Task: estimate the r²SCAN result for UFeCoSi₂ (P4/nmm) (ISPIN = 1).
Answer: density 9.63 g/cm³, atomisation energy per atom 5.25 eV atom⁻¹ and density of states at the Fermi level 1.011 per eV per atom

Q: What does r²SCAN give for EuMg₃SiN₄ (I4₁/a)?
A: The volume is 12.4 Å^3/atom.
As measured, it has a volume of 12.47 Å³/atom (293 K, diffraction).

Q: What does r²SCAN give for LiSrScF6 (P312)?
A: The volume is 14.1 Å^3/atom.

Task: estimate the PBE result for Li₂EuGeS₄ (I4̄2m).
Answer: volume 20.8 Å^3/atom

Task: estimate the r²SCAN result for Na2AgBi (P63/mmc).
Answer: volume 27.1 Å^3/atom

Q: What does HSE06+D3 give for BaBiO2Cl (Cmcm)?
A: The E_form is -2.18 eV atom⁻¹.

Q: What does r2SCAN+U give for Ba3VO3(BO3) (P21)?
A: The E_form is -2.87 eV atom⁻¹.

Q: What does PBE give for Mg₂ScNbO₆ (R3)?
A: The computed direct gap Eg^dir is 4.01 eV.

Q: What does r2SCAN+rVV10 give for Cs₃Mo₂Br₉ (P6₃/mmc)?
A: The E_form is -1.40 eV atom⁻¹.

Task: estimate the r²SCAN result for Hf₄CuBe₂ (Cmmm).
Answer: net spin moment 0.00 Bohr magnetons per atom

Task: estimate the r2SCAN+rVV10 result for KAgTe (P6₃/mmc).
Answer: density 4.95 g/cm³ and atomisation energy per atom 2.94 eV atom⁻¹

Q: What does r²SCAN give for IrP3H3 (C2/m)?
A: The net spin moment is 0.00 Bohr magnetons per atom.

Q: What does r²SCAN give for Rb₇CuF₉ (P4/mmm)?
A: The E_form is -2.72 eV atom⁻¹.

Q: What does r2SCAN+U give for V₃Tc₂F₁₅ (P1̄)?
A: The largest atomic magnetic moment is 2.09 Bohr magnetons, the saturation magnetic polarisation Js is 0.09 T, the magnitude of the spin polarization at the Fermi level is 100 % and the min(E_non-FM) − EFM is -82 meV per magnetic atom.

Task: estimate the r²SCAN result for Sc₂Au₂In (P4/mbm).
Answer: E_form -0.82 eV atom⁻¹

Task: estimate the r2SCAN+rVV10 result for ordered K₀.₅Na₀.₅VN₂ (P2₁/m).
Answer: density 3.42 g/cm³, energy relative to the most stable decomposition products 18 meV/atom and atomisation energy per atom 4.83 eV atom⁻¹

Task: estimate the PBE result for Na₂EuPt₂ (P3̄m1).
Answer: E_form -0.37 eV atom⁻¹

Task: estimate the r²SCAN result for Si₄P₃H₇ (P31m).
Answer: volume 22.6 Å^3/atom

Q: What does r2SCAN+U give for MnB2O4 (C2/c)?
A: The net spin moment is 0.00 Bohr magnetons per atom.

Q: What does r2SCAN+U+rVV10 give for WCl₂F₃ (Cm)?
A: The largest atomic magnetic moment is 0.42 Bohr magnetons, the saturation magnetic polarisation Js is 0.00 T and the min(E_non-FM) − EFM is -18 meV per magnetic atom.

Task: estimate the r2SCAN+U result for KNiF4 (Cmcm).
Answer: min(E_non-FM) − EFM -43 meV per magnetic atom

Task: estimate the r²SCAN result for SrNbS₂ (R3̄m).
Answer: density 4.59 g/cm³ and atomisation energy per atom 5.01 eV atom⁻¹

Task: estimate the r²SCAN result for V₃PTe₃ (P6₃/m).
Answer: largest atomic magnetic moment 1.56 Bohr magnetons, saturation magnetic polarisation Js 0.00 T and min(E_non-FM) − EFM -48.9 meV per magnetic atom

Q: What does r2SCAN+rVV10 give for Rb2CaMgI6 (Fm-3m)?
A: The density is 3.97 g/cm³, the energy relative to the most stable decomposition products is 67 meV/atom and the atomisation energy per atom is 3.00 eV atom⁻¹.

Task: estimate the r²SCAN result for Fe₉Co₄Si₃ (Fm3̄m).
Answer: volume 11.1 Å^3/atom

Task: estimate the r2SCAN+rVV10 result for LiBiS₂ (R3̄m).
Answer: density 5.49 g/cm³, energy relative to the most stable decomposition products -9 meV/atom and atomisation energy per atom 3.45 eV atom⁻¹

Task: estimate the r²SCAN result for MoN (Cmce).
Answer: E_form -0.52 eV atom⁻¹
In experiments on MoN (phase not stated), the formation enthalpy is -17 kcal/mol, or -0.369 eV/atom.

Task: estimate the r²SCAN result for O3-NaRhO₂.
Answer: net spin moment 0.00 Bohr magnetons per atom

Q: What does DD-r2SCANH with spin-orbit coupling give for trigonal HfMo₂O₈ (P3̄m1)?
A: The lowest direct band-to-band transition energy minus band gap in DD-r2SCANH is 0.08 eV.

Q: What does PBE give for CoAs2 (P21/c)?
A: The E_form is -0.32 eV atom⁻¹.
Experiment gives it a formation enthalpy of -92.1 kJ/mol.

Task: estimate the PBE result for NdRhSn (P6̄2m).
Answer: E_form -0.83 eV atom⁻¹

Q: What does r2SCAN+D4 with independent particles and HSE06's gap give for ThTeI2 (C2/m) (gap: HSE06, wavelength: 589, thickness: 500)?
A: The high-frequency dielectric constant ε∞ in the independent-particle approximation is 6.98.